Na<sub>2</sub>InGaS<sub>4</sub> in I-4; HSEsol; mean electron mass: 0.28 m_e
Al<sub>2</sub>PAs in R3m, neutral V<sub>As</sub> (site 4 of 4), 48-site supercell; DFT (PBEsol) (remark: doubtful: the moment doesn't fit the electron count, so bands are partly filled on this k-mesh); net spin moment of the cell: 0.759 μB; largest spin moment on one atom: 0.058 μB
(10-11) Na<sub>2</sub>ThP<sub>2</sub> surface in P-3m1, 10.1 Å thick film; DFT (PBEsol); ionization energy: 3.49 eV
(100) Mg<sub>2</sub>Zn<sub>3</sub>S<sub>5</sub> surface in I-4m2, 5.8 Å thick film; HISS; calculated smallest direct gap: 3.895 eV
(010) RhNiCu<sub>2</sub> surface in C2/m, 6.4 Å thick film; DFT (PBEsol); work function: 4.69 eV
A15 V<sub>3</sub>Pd, Na<sub>V</sub>, substituted fraction x = 1/24; hybrid DFT (HSE06); density of states within about 0.4 eV of the Fermi level: 0.783 states/eV per atom
(110) Ta<sub>3</sub>Nb<sub>4</sub>Mn surface in P4/mmm, 6.8 Å thick film; hybrid DFT (HSE06) (remark: doubtful: the cells may be in different spin or electronic states, so their differences needn't come from the stated change); density of states within about 0.2 eV of the Fermi level: 0.697 states/eV per atom
Ta<sub>2</sub>IrAl<sub>3</sub> in P6<sub>3</sub>/mmc, neutral Ir<sub>Al</sub>, 36-site supercell; r2SCAN+SOC; density of states within about 0.4 eV of the Fermi level: 0.520 states/eV per atom
K2SnBr4 in C2/m, (100) surface, 18.6 Å film; DFT (PBEsol); surface energy: 0.14 J/m2
rhombohedral BiAlO<sub>3</sub> in R3c, Nb<sub>Bi</sub>, substituted fraction x = 1/8; DFT (r2SCAN); net spin moment of the cell: 2 μB
(100) RhAg<sub>2</sub>F<sub>8</sub> surface in C2/m, 9.6 Å thick film; DFT (r2SCAN); density of states within about 0.2 eV of the Fermi level: 0.443 states/eV per atom; spin polarisation near the Fermi level: -59.55 %; largest spin moment on one atom: 1.093 μB
Ca<sub>2</sub>Mg<sub>2</sub>SiGe in Imma; hybrid DFT (HSE06); density: 2.694 g/cm³; mean distance to the nearest neighbour: 2.879 Å; lattice constant a: 6.214 Å; lattice constant b: 6.214 Å; lattice constant c: 14.65 Å; mean distance from Ge to its 9 nearest neighbours: 3.011 Å
Ga<sub>2</sub>GeO<sub>5</sub> in Pnnm, C<sub>Ga</sub> (5-fold site), substituted fraction x = 1/8; MACE-MPA-0 (machine-learned potential); substitution energy: 4.78 eV
Ag3Sn in P63/mmc; r2SCAN+rVV10; volume: 18.6 Å³/atom; vs lab value: Ag3Sn (Pmmn): volume = 18.49 Å³/atom (diffraction)
La<sub>4</sub>In<sub>2</sub>O in I4/mmm; MACE-MPA-0 (machine-learned potential); elastic constant C44: 13.47 GPa; Poisson's ratio (Hill average): 0.322; longitudinal speed of sound in a polycrystal: 3.511 km/s; transverse speed of sound in a polycrystal: 1.800 km/s; elastic Debye temperature: 194.3 K
PtCuAl<sub>6</sub> in Pmmm, neutral V<sub>Cu</sub>, 32-site supercell; MVS; density of states within about 0.4 eV of the Fermi level: 0.347 states/eV per atom
Cd<sub>6</sub>Se<sub>4</sub>TeS in C222; EV93; mean electron mass: 0.12 m_e
C<sub>16</sub>N<sub>8</sub>H<sub>48</sub>Br<sub>3</sub>Cl in P1; DFT (r2SCAN); bulk modulus: 11 GPa
RbMnCl<sub>3</sub> in P4/mbm; BLYP (remark: not the ground state); mean electron mass: 1.61 m_e
La4PdAg3 in Pmm2, neutral La interstitial, 32-atom cell; HSE12; density of states within about 0.4 eV of the Fermi level: 0.690 states/eV per atom
RhCoP in P4/nmm; hybrid DFT (HSE06) (remark: doubtful: it includes the strain energy of another functional's geometry); energy of formation: -0.58 eV/atom
(101) MnCo<sub>5</sub> surface in P4/mmm, 4.7 Å thick film; hybrid DFT (HSE06); work function: 4.23 eV
Co2PtNi4 in Imm2; WC (remark: doubtful: it includes the strain energy of another functional's geometry); energy of formation: -0.01 eV/atom
ilmenite CdSnO3 in R-3, Y substituting for Sn, 1 in 8; hybrid DFT (HSE06); substitution energy: -1.80 eV